Experimentally, Ni (P63/mmc) has a = 2.5, c = 4.09 Å (hexagonal, condensed from nickel vapour). Experimentally, Ni (fcc, Fm-3m) has a density of 8.85 g/cm³. We ran DFT (PBEsol) on hcp Ni (space group P63/mmc) and found that its lattice constant a is 2.444 Å, its lattice constant c is 4.019 Å, its density is 9.374 g/cm³, its mean distance to the nearest neighbour is 2.444 Å and its shortest distance between two atoms is 2.444 Å.
When the point defect Bi(Ti) (site 2 of 2) in TiO2 (space group Cmmm) ((110)-oriented, in-plane biaxial strain of +3%, 1 of 8 sites doped) is calculated with DFT-LDA, the lattice constant a is 6.504 Å, the lattice constant b is 6.634 Å, the lattice constant c is 3.011 Å, the mean distance from the doped site to its 6 nearest neighbours is 2.179 Å and the change in volume per atom is 2.433 %.
When the point defect As(C) (site 2 of 3) in Si4C3Ge (space group Cm) (8.33% As-doped) is calculated with DFT (PBE), the lattice constant a is 12.65 Å, the lattice constant b is 3.242 Å, the lattice constant c is 5.913 Å, the mean distance from the doped site to its 4 nearest neighbours is 2.397 Å and the change in volume per atom is 4.243 %.
When the point defect Cd(Al) (next to 9 Al and 3 Mo) in MoAl5 (space group P-1) (on 1 of 30 sublattice sites) is calculated with r2SCAN meta-GGA, the lattice constant a is 4.936 Å, the lattice constant b is 4.935 Å, the lattice constant c is 9.176 Å, the mean distance from the doped site to its 12 nearest neighbours is 2.836 Å and the change in volume per atom is 1.222 %.
In experiments on Cu2ZnSnSe4 (I-42m), a = 5.688, c = 11.401 Å (powder XRD). When stannite Cu2ZnSnSe4 is calculated with DFT (PBE), the lattice constant a is 5.771 Å and the lattice constant c is 11.52 Å.
When the point defect Si(Ge) in Ca3GeO (space group Imma) (on 1 of 6 sublattice sites) is calculated with DFT (PBEsol), the lattice constant a is 6.605 Å, the lattice constant b is 9.345 Å, the lattice constant c is 6.632 Å, the mean distance from the doped site to its 12 nearest neighbours is 3.308 Å and the change in volume per atom is -0.123 %.
Experiment gives Ru (hexagonal, P63/mmc) a density of 12.41 g/cm³ (293 K). When Ru (space group Fm-3m) is calculated with DFT (PBEsol), the lattice constant a is 3.769 Å, the density is 12.54 g/cm³, the mean distance to the nearest neighbour is 2.665 Å and the mean distance from Ru to its 12 nearest neighbours is 2.665 Å.
When WMoTe4 (space group Cm) is calculated with PBE+D3(BJ), the lattice constant a is 13.83 Å, the lattice constant b is 3.499 Å, the lattice constant c is 6.062 Å, the density is 9.043 g/cm³, the mean distance to the nearest neighbour is 2.712 Å and the β of the conventional cell is 98.41 °.
When the point defect Sn(As) in NaCl-type LaAs (25% Sn-doped) is calculated with DFT (PBEsol), the lattice constant a is 6.200 Å, the mean distance from the doped site to its 6 nearest neighbours is 3.100 Å and the change in volume per atom is 4.479 %.
We ran DFT (PBE) on CoMnAs2 (space group Pmn21) and found that its lattice constant a is 3.458 Å, its lattice constant b is 5.383 Å, its lattice constant c is 5.976 Å, its density is 7.874 g/cm³, its mean distance to the nearest neighbour is 2.345 Å and its shortest distance between two atoms is 2.337 Å.
When NiFe (space group Fmmm) is calculated with DFT (PBEsol), the lattice constant a is 4.918 Å, the lattice constant b is 7.036 Å and the lattice constant c is 9.993 Å.
When HgZnSe2 (space group P3m1) is calculated with DFT (PBEsol), the lattice constant a is 4.145 Å, the lattice constant c is 6.876 Å, the density is 6.880 g/cm³, the mean distance to the nearest neighbour is 2.503 Å and the shortest distance between two atoms is 2.442 Å.
We ran DFT (PBEsol) on SnSi5Ge6 (space group Pmm2) and found that its lattice constant a is 3.987 Å, its lattice constant b is 11.99 Å and its lattice constant c is 5.635 Å.
When Cd5S2Se2Te (space group I-4m2) is calculated with r2SCAN meta-GGA, the lattice constant a is 4.348 Å, the lattice constant c is 30.27 Å, the density is 5.290 g/cm³, the mean distance to the nearest neighbour is 2.629 Å and the shortest distance between two atoms is 2.568 Å.
As measured, SiC (F-43m) has a = 4.359 Å (β zincblende, high-purity) and a density of 3.22 g/cm³ (β, X-ray density). When 3C-SiC is calculated with DFT (PBE), the lattice constant a is 4.386 Å, the density is 3.156 g/cm³, the mean distance to the nearest neighbour is 1.899 Å and the mean distance from C to its 4 nearest neighbours is 1.899 Å.
When HfTiO4 (space group P21) is calculated with DFT (PBEsol), the lattice constant a is 4.945 Å, the lattice constant b is 5.033 Å and the lattice constant c is 5.113 Å.
We ran DFT (PBEsol) on MgZn3O4 (space group Pm) and found that its lattice constant a is 5.193 Å, its lattice constant b is 3.256 Å and its lattice constant c is 5.609 Å.
We ran DFT (PBEsol) on the point defect Ge(Al) in BAlAs2 (space group P3m1) (on 1 of 9 sublattice sites) and found that its lattice constant a is 3.655 Å, its lattice constant c is 6.256 Å, its mean distance from the doped site to its 4 nearest neighbours is 2.404 Å and its change in volume per atom is -0.089 %.
When CaZnO2 (space group P3m1) is calculated with DFT (PBEsol), the lattice constant a is 3.493 Å and the lattice constant c is 16.33 Å.
We ran rVV10 on the point defect Se(Te) (site 2 of 4) in WMo3Te8 (space group P-6m2) (on 1 of 24 sublattice sites) and found that its lattice constant a is 3.588 Å, its lattice constant c is 28.41 Å, its mean distance from the doped site to its 3 nearest neighbours is 2.585 Å and its change in volume per atom is -0.778 %.
We ran DFT (PBEsol) on In2PAs (space group P3m1) and found that its lattice constant a is 4.219 Å and its lattice constant c is 6.932 Å.
In the lab, C (P63/mmc) shows a = 2.518, c = 4.183 Å (polycrystal, XRD Rietveld refinement). In the lab, C (lonsdaleite, P63/mmc) shows a density of 3.51 g/cm³. When lonsdaleite (C) is calculated with DFT (PBE), the lattice constant a is 2.513 Å, the lattice constant c is 4.182 Å, the density is 3.488 g/cm³, the mean distance to the nearest neighbour is 1.543 Å and the shortest distance between two atoms other than H is 1.543 Å.
When a (10-10) slab of PdAuSn2 (~15 Å thick) is calculated with DFT (PBE), the lattice constant a is 4.227 Å, the lattice constant b is 5.705 Å, the mean distance to the nearest neighbour is 2.756 Å and the height between the outermost atoms is 13.12 Å.
We ran DFT (PBEsol) on Hf2ZrTiO8 (space group Pm) and found that its lattice constant a is 5.336 Å, its lattice constant b is 3.401 Å and its lattice constant c is 7.576 Å.
When the point defect C(N) (site 2 of 3) in YSc4N5 (space group R-3m) (6.67% C-doped) is calculated with DFT (PBEsol), the lattice constant a is 3.228 Å, the lattice constant c is 39.49 Å, the mean distance from the doped site to its 6 nearest neighbours is 2.286 Å and the change in volume per atom is 0.776 %.
We ran DFT (PBE) on CsPbI3 (space group I4/mcm) and found that its lattice constant a is 8.840 Å and its lattice constant c is 12.96 Å.
When S substituting for F in LiF (space group Fm-3m) (1 in 16) is calculated with DFT (PBEsol), the lattice constant a is 4.116 Å, the mean distance from the doped site to its 6 nearest neighbours is 2.273 Å and the change in volume per atom is 8.699 %.
When a freestanding sheet of Sb2STe2 is calculated with DFT (PBE), the lattice constant a is 4.155 Å, the lattice constant b is 15.04 Å and the height between the outermost atoms is 7.258 Å.
We ran DFT (PBE) on ReMn5Pt2 (space group P4/mmm) and found that its lattice constant a is 3.775 Å and its lattice constant c is 7.357 Å.
We ran DFT (PBE) on Na substituting for Hf (next to 6 Hf, 2 Nb and 4 Sc) in ScHf2Nb (space group Pmm2) (12.5% Na) and found that its lattice constant a is 3.136 Å, its lattice constant b is 4.980 Å, its lattice constant c is 5.549 Å, its mean distance from the doped site to its 12 nearest neighbours is 3.158 Å and its change in volume per atom is 0.505 %.
When LaNi2SnSi (space group I4mm) is calculated with DFT (PBE), the lattice constant a is 4.273 Å and the lattice constant c is 10.27 Å.
We ran DFT (PBEsol) on TiNbO4 (space group Cmmm) and found that its lattice constant a is 6.621 Å, its lattice constant b is 6.759 Å, its lattice constant c is 2.952 Å, its density is 5.148 g/cm³, its mean distance to the nearest neighbour is 1.980 Å and its shortest distance between two atoms is 1.967 Å.